DFT results

We ran DD-r2SCANH on Ba₂ZnNAs [P2₁/m] and found that its calculated largest spacing between adjacent energy levels near the Fermi level is 1.460 eV and its calculated highest occupied to lowest unoccupied eigenvalue gap is 1.460 eV.
When S at the O position (S_{O}) (site 3 of 3) in Y₃BiO₃ [P1̄] (1 in 12) is calculated with r²SCAN, the calculated largest spacing between adjacent energy levels near the Fermi level is 0.486 eV and the calculated highest occupied to lowest unoccupied eigenvalue gap is 0.486 eV.
When Ti substituting for Ga in LiZn2GaSe4 [I-42m] (1 in 4) is calculated with PBE0 (remark: doubtful), the calculated largest spacing between adjacent energy levels near the Fermi level is 2.693 eV.
We ran HSE06 on KCr₃S₅ [C2/m] (remark: not the ground state) and found that its calculated largest spacing between adjacent energy levels near the Fermi level is 1.704 eV, its calculated highest occupied to lowest unoccupied eigenvalue gap is 1.704 eV and its highest spin magnetic moment among all atomic sites is 3.074 μB.
We ran r2SCAN+rVV10+SOC on Bi at the Te position (Bi_{Te}) in Au₃NbTe₄ [P4̄3m] (1 in 16) and found that its calculated largest spacing between adjacent energy levels near the Fermi level is 0.886 eV and its calculated highest occupied to lowest unoccupied eigenvalue gap is 0.000 eV.
When P at the Sb position (P_{Sb}) in Bi₃SbS₂Te₄ [Pm] (1 in 4) is calculated with HSE06+D3(BJ), the calculated largest spacing between adjacent energy levels near the Fermi level is 0.834 eV and the calculated highest occupied to lowest unoccupied eigenvalue gap is 0.834 eV.
We ran HSE06 on Ni at the Ag position (Ni_{Ag}) in chalcopyrite AgAlS₂ (1 in 8) and found that its calculated largest spacing between adjacent energy levels near the Fermi level is 2.552 eV, its calculated highest occupied to lowest unoccupied eigenvalue gap is 2.552 eV, its net μ_spin per cell is 1 μB and its highest spin magnetic moment among all atomic sites is 0.936 μB. When undoped AgAlS2 (chalcopyrite, I-42d) is measured, the band gap is 3.13 eV.
When Sb at the Sn position (Sb_{Sn}) in SnZrBr₆ [C2/m] (1 in 4) is calculated with DD-RSH-CAM, the calculated largest spacing between adjacent energy levels near the Fermi level is 2.238 eV, the calculated highest occupied to lowest unoccupied eigenvalue gap is 2.238 eV, the net μ_spin per cell is 1 μB and the highest spin magnetic moment among all atomic sites is 0.493 μB.
We ran B1WC on Cl substituting for Br in Sc2S2BrI [Pmm2] (1 in 4) and found that its calculated largest spacing between adjacent energy levels near the Fermi level is 2.677 eV and its calculated highest occupied to lowest unoccupied eigenvalue gap is 2.677 eV.
We ran r2SCAN50 on a neutral H vacancy defect (Vac_{H}) (6-fold site) in Cs₃PdH₅ [P4/mbm] (36-atom cell) and found that its calculated largest spacing between adjacent energy levels near the Fermi level is 3.135 eV, its calculated highest occupied to lowest unoccupied eigenvalue gap is 2.416 eV, its net μ_spin per cell is 1 μB and its highest spin magnetic moment among all atomic sites is 0.022 μB.
When a neutral Pd interstitial (Pdᵢ) in Li₂PdTeO₆ [R3] (40-atom cell) is calculated with r²SCAN, the calculated largest spacing between adjacent energy levels near the Fermi level is 1.319 eV and the calculated highest occupied to lowest unoccupied eigenvalue gap is 0.399 eV.
We ran HSE06 on Si at the As position (Si_{As}) (site 6 of 6) in InGa₃Al₂As₆ [P1] (1 in 12) and found that its calculated largest spacing between adjacent energy levels near the Fermi level is 0.925 eV and its calculated highest occupied to lowest unoccupied eigenvalue gap is 0.000 eV.
When a neutral Se vacancy defect (Vac_{Se}) (next to 1 Be) in MgBeSe₂ [Cm] (48-atom cell) is calculated with HSE06, the calculated largest spacing between adjacent energy levels near the Fermi level is 2.509 eV and the calculated highest occupied to lowest unoccupied eigenvalue gap is 2.509 eV.
When a neutral Ba interstitial (Baᵢ) in BaPbOsO₆ [P312] (27-atom cell) is calculated with evGW@r2SCAN (remark: doubtful), the calculated largest spacing between adjacent energy levels near the Fermi level is 1.330 eV and the calculated highest occupied to lowest unoccupied eigenvalue gap is 1.330 eV.
When Mg at the Si position (Mg_{Si}) in BaSi₂ [P4₃32] (1 in 16) is calculated with HSE06, the calculated largest spacing between adjacent energy levels near the Fermi level is 0.248 eV and the calculated highest occupied to lowest unoccupied eigenvalue gap is 0.248 eV. In the lab, undoped BaSi2 (Pnma) shows a band gap of 1.24 eV (diffuse reflectance).
We ran HSE06 on ordered Mg₀.₇₅Zn₀.₂₅O [Imm2] and found that its calculated largest spacing between adjacent energy levels near the Fermi level is 4.221 eV and its calculated highest occupied to lowest unoccupied eigenvalue gap is 4.221 eV.
When In at the Si position (In_{Si}) (site 5 of 5) in triclinic CaSi₂O₅ (1 in 8) is calculated with r²SCAN, the calculated largest spacing between adjacent energy levels near the Fermi level is 3.321 eV and the calculated highest occupied to lowest unoccupied eigenvalue gap is 1.011 eV.
We ran r2SCAN+rVV10 on Sn at the Al position (Sn_{Al}) in CuZn₂AlTe₄ [I4̄2m] (1 in 5) (remark: doubtful) and found that its calculated largest spacing between adjacent energy levels near the Fermi level is 0.609 eV.
We ran TASK on neutral Hf on the Na site (Hf_{Na}) (site 1 of 2) in Na₂GeHfSe₄ [P2/m] (32-atom cell) and found that its calculated largest spacing between adjacent energy levels near the Fermi level is 1.340 eV and its calculated highest occupied to lowest unoccupied eigenvalue gap is 0.000 eV.
We ran HSE06 on a neutral Cl interstitial (Clᵢ) in haydeeite (MgH₆Cu₃O₆Cl₂) (36-atom cell) (remark: doubtful) and found that its calculated largest spacing between adjacent energy levels near the Fermi level is 3.180 eV.
We ran PBEsol on Ba₂Rh₈SO₁₅ [R3m] and found that its calculated largest spacing between adjacent energy levels near the Fermi level is 0.939 eV and its calculated highest occupied to lowest unoccupied eigenvalue gap is 0.000 eV.
When CaPbHf₂O₆ [Imm2] is calculated with GW (G0W0 from r2SCAN), the calculated largest spacing between adjacent energy levels near the Fermi level is 4.303 eV and the calculated highest occupied to lowest unoccupied eigenvalue gap is 4.303 eV.
When RbTlS₅ [Cm] is calculated with HSE06, the calculated largest spacing between adjacent energy levels near the Fermi level is 2.550 eV and the calculated highest occupied to lowest unoccupied eigenvalue gap is 2.550 eV.
We ran HSE03 on Ga at the In position (Ga_{In}) in orthorhombic YInO₃ (1 in 8) and found that its calculated largest spacing between adjacent energy levels near the Fermi level is 4.135 eV and its calculated highest occupied to lowest unoccupied eigenvalue gap is 4.135 eV. Experimentally, undoped YInO3 (P63cm) has a band gap of 3.8 eV (powder, diffuse reflectance edge).
We ran HSE06 on ordered In₀.₇₅Al₀.₂₅P [I4̄2m] and found that its calculated largest spacing between adjacent energy levels near the Fermi level is 2.020 eV and its calculated highest occupied to lowest unoccupied eigenvalue gap is 2.020 eV. Experimentally, In0.75Al0.25P (alloy, P63mc) has a band gap of 2.05 eV (nanostructure, 300 K, cathodoluminescence).
We ran rVV10 on a neutral Ba vacancy in BaScAsO5 [C2/c] (32-atom cell) and found that its calculated largest spacing between adjacent energy levels near the Fermi level is 3.077 eV and its calculated highest occupied to lowest unoccupied eigenvalue gap is 0.451 eV.
When F at the O position (F_{O}) (site 2 of 3) in ordered Hg₀.₂₅Zn₀.₇₅O [Pmn2₁] (1 in 16) is calculated with PBEsol, the calculated largest spacing between adjacent energy levels near the Fermi level is 0.538 eV and the calculated highest occupied to lowest unoccupied eigenvalue gap is 0.000 eV.
When Ca at the Zn position (Ca_{Zn}) (site 2 of 2) in 4H-ZnS (1 in 16) is calculated with DSH, the calculated largest spacing between adjacent energy levels near the Fermi level is 3.946 eV and the calculated highest occupied to lowest unoccupied eigenvalue gap is 3.946 eV. Experimentally, undoped ZnS (4H, P63mc) has a band gap of 3.85 eV.
When tetragonal perovskite PbTiO₃ is calculated with optB86b-vdW, the calculated largest spacing between adjacent energy levels near the Fermi level is 1.811 eV and the calculated highest occupied to lowest unoccupied eigenvalue gap is 1.811 eV.
We ran revPBE0 on ordered In₀.₂₅Ga₀.₇₅Sb [R3m] and found that its calculated largest spacing between adjacent energy levels near the Fermi level is 1.029 eV and its calculated highest occupied to lowest unoccupied eigenvalue gap is 1.029 eV. As measured, In0.25Ga0.75Sb (alloy, F-43m) has a band gap of 0.5 eV (polycrystal, 300 K, electrical and optical).
When a neutral S vacancy (6-fold site) in a sheet of Sb2STe2 (40-atom cell) is calculated with HSE06 (remark: doubtful: the cells may differ in a second way, such as a distortion that only some of them made, so their differences needn't come from the stated change), the calculated largest spacing between adjacent energy levels near the Fermi level is 1.331 eV and the calculated highest occupied to lowest unoccupied eigenvalue gap is 1.331 eV.
When CaMgS₂O₈ [P3̄m1] is calculated with revM06, the calculated largest spacing between adjacent energy levels near the Fermi level is 9.726 eV and the calculated highest occupied to lowest unoccupied eigenvalue gap is 9.726 eV.